DFT results

## CdP2 [Pna21]
GGA-PBE results
lattice constant a: 10.00 Å
lattice constant b: 5.477 Å
lattice constant c: 5.243 Å
density: 4.032 g/cm³
mean distance to the nearest neighbour: 2.315 Å
expt.: a = 9.9, b = 5.408, c = 5.171 Å (diffraction, on the paper's own axes), density = 4.18 g/cm³ (α, single crystal, X-ray)

## tetragonal PbSiGe2 [P-4m2, tetragonal], biaxially strained by +0.5% in the (001) plane
rev-vdW-DF2 results
volume: 27.1 Å³/atom

## orthorhombic Sn2Cu3Ag3 [Pmm2, orthorhombic], biaxially strained by +1% in the (001) plane
r²SCAN results
lattice constant a: 4.557 Å
lattice constant b: 5.948 Å
lattice constant c: 4.935 Å
density: 9.331 g/cm³
mean distance to the nearest neighbour: 2.768 Å
shortest distance from Sn to its first shell of neighbours: 2.777 Å

## cubic BiFeSrBaO6 [F-43m, cubic], biaxially strained by +1.2% in the (001) plane
GGA-PBEsol results
remark: not the ground state
volume: 13.9 Å³/atom

## kesterite-type SnHgCu2S4
WC results
volume: 21.2 Å³/atom

## GeBiSbTe4, sheet
GGA-PBE results
remark: doubtful
ionization energy: 5.21 eV

## orthorhombic SnTiBa2O6 [Amm2, orthorhombic]
GGA-PBEsol results
static dielectric constant: 26.7

## tetragonal CdNi11O16 [P-4m2, tetragonal]
PBE+U results
formation energy: -1.04 eV/atom

## tetragonal WSi2 [I4/mmm], -1.2% uniaxial strain along [001]
GGA-PBE results
lowest optical phonon at the zone centre (negative if imaginary): 253.5 cm⁻¹

## monoclinic SnMgSi2O7 [C2, monoclinic], shear strain of +3.38% between the [001] and [010] directions
GGA-PBE results
calculated band gap: 3.29 eV

## monoclinic Si8C7Ge [Pm, monoclinic], biaxially strained by -1% in the (100) plane
PBE+D3 results
calculated band gap: 0.00 eV

## W2Ru3 [R-3m]
GGA-PBE results
density of states within about 0.2 eV of the Fermi level: 1.191 states/eV per atom

## monoclinic magnesium metasilicate (MgSiO3) [Cm, monoclinic], biaxially strained by +1.5% in the (100) plane, cell otherwise fixed
GGA-PBEsol results
mean distance to the nearest neighbour: 1.752 Å
shortest distance from Mg to its first shell of neighbours: 1.833 Å
longest distance from Mg to its first shell of neighbours: 2.387 Å

## Zn2SSe [P3m1]
HSE06@PBE results
calculated band gap: 2.40 eV

## Co2Br3I [P-6m2]
LDA results
volume: 23.2 Å³/atom

## hexagonal MoSeTe [P-6m2, hexagonal]
LDA results
remark: doubtful: it includes the strain energy of another functional's geometry
formation energy: -0.48 eV/atom

## divanadium pentoxide (V2O5), two-dimensional structure
PBEsol+U results
electron affinity: 6.73 eV

## tetragonal ordered Hf0.75Zr0.25O2 [P4/mmm, tetragonal]
GGA-PBE results
remark: doubtful
mean electron effective mass: 0.96 m_e

## orthorhombic ordered SrHf0.5Zr0.5O3 [Pmm2, orthorhombic]
HSE06@PBE results
calculated band gap: 5.42 eV

## monoclinic NiPtIr2Si4 [Pm, monoclinic]
PET-OMat-S (machine-learned potential) results
remark: without LO-TO splitting
highest zone-center phonon frequency: 443 cm-1

## NbS2, sheet, on the lattice of VS2
LDA results
work function: 6.17 eV

## FePd [R-3m]
EAM (force field) results
bulk modulus: 172 GPa

## Hf2TiVO8 [C2/m], -2.4% biaxial strain in the (001) plane, other dimensions held
GGA-PBEsol results
mean distance to the nearest neighbour: 1.928 Å
shortest distance from O to its first shell of neighbours: 1.878 Å
longest distance from O to its first shell of neighbours: 2.047 Å

## ZrPtS2Se2, sheet, +1.5% biaxial strain in its plane
PET-OMat-S (machine-learned potential) results
energy relative to the unstrained cell: 3.748 meV/atom
mean in-plane stress, positive in tension: 1.030 N/m

## monoclinic NbV3Li3O8 [C2/m, monoclinic]
GGA-PBE results
net magnetic moment: 0.12 μB/atom

## monoclinic Ga3Pd7 [C2/m, monoclinic], biaxially strained by -3% in the (001) plane
GGA-PBEsol results
calculated band gap: 0.00 eV

## trigonal Sn4Si4C5Ge3 [P3m1, trigonal], pressure: 1.5 GPa
r2SCAN+rVV10 results
density of states within about 0.4 eV of the Fermi level: 0.130 states/eV per atom

## tetragonal Cr2Nb2CN [P4mm, tetragonal], biaxially strained by -1.5% in the (001) plane
r²SCAN results
volume: 11.1 Å³/atom

## trigonal Al2Sn [P-3m1, trigonal], fixed GaAl2 cell
GGA-PBEsol results
calculated band gap: 0.00 eV

## ordered GeS0.5Se0.5, two-dimensional structure, in-plane εxx = εyy = +2.4%
GGA-PBE results
energy relative to the unstrained cell: 6.105 meV/atom
mean in-plane stress, positive in tension: 1.053 N/m

## rhombohedral CdPbS2 [R3m, rhombohedral]
GGA-PBE results
hole mass (harmonic mean over directions): 0.981 m_e

## monoclinic CoIrGe2 [P21, monoclinic]
GGA-PBE results
remark: doubtful: it includes the strain energy of another functional's geometry
formation energy: -0.14 eV/atom